At the PET-OMat-S (machine-learned potential) level, Ag4Mg5Tl (space group P4/mmm) (+1.5% biaxial strain in the (001) plane) shows a mean atomic volume of 19.9 Å³ per atom.
At the CHGNet 0.3.0 (machine-learned potential) level, monoclinic nickel(II) tungstate shows a mean atomic volume of 11.2 Å³ per atom. Experiment gives it a volume of 10.65 Å³/atom (diffraction).
According to HSE06+D3(BJ), trigonal MoWNbS6 (space group No. 156) (-1.5% axial strain in the [11-20] direction) has a mean atomic volume of 16.8 Å³ per atom.
At the MACE-MPA-0 (machine-learned potential) level, trigonal V2Mo3HfN6 (space group No. 156) shows a mean atomic volume of 10.0 Å³ per atom.
According to PBEsol, tetragonal CrBaS2 (space group No. 129) (+1.5% (001) biaxial strain) has a mean atomic volume of 23.5 Å³ per atom.
At the PET-MAD-S 1.6 (machine-learned potential) level, tetragonal RuGe2 (space group No. 140) shows a mean atomic volume of 15.4 Å³ per atom.
According to SevenNet-l3i5 (machine-learned potential), tetragonal VNiGe (space group No. 139) has a mean atomic volume of 13.4 Å³ per atom.
At the r²SCAN-L level, CsRbCu2H4 (space group F-43m) shows a mean atomic volume of 15.4 Å³ per atom.
According to PBEsol, monoclinic sodium cyanamide (Na2CN2) (space group No. 12) has a mean atomic volume of 12.9 Å³ per atom.
According to r²SCAN, tetragonal NbTiPbBaO6 (space group No. 139) (under 1.5 GPa) has a mean atomic volume of 13.0 Å³ per atom.
At the r²SCAN level, rhombohedral InKF3 (space group No. 148) shows a mean atomic volume of 18.5 Å³ per atom.
At the PBEsol level, orthorhombic GaAu2Mg2 (space group No. 43) shows a mean atomic volume of 18.4 Å³ per atom.
At the r²SCAN level, trigonal AlIn3Sc2N6 (space group No. 156) shows a mean atomic volume of 11.5 Å³ per atom.
At the HSE06+D3 level, tetragonal CClAs (space group No. 107) (under 1.5 GPa) shows a mean atomic volume of 28.7 Å³ per atom.
At the r²SCAN level, ZrSn2 (space group P6422) shows a mean atomic volume of 22.8 Å³ per atom.
According to PET-OMat-S (machine-learned potential), Zn3HgSe2Te2 (space group Amm2) has a mean atomic volume of 28.3 Å³ per atom.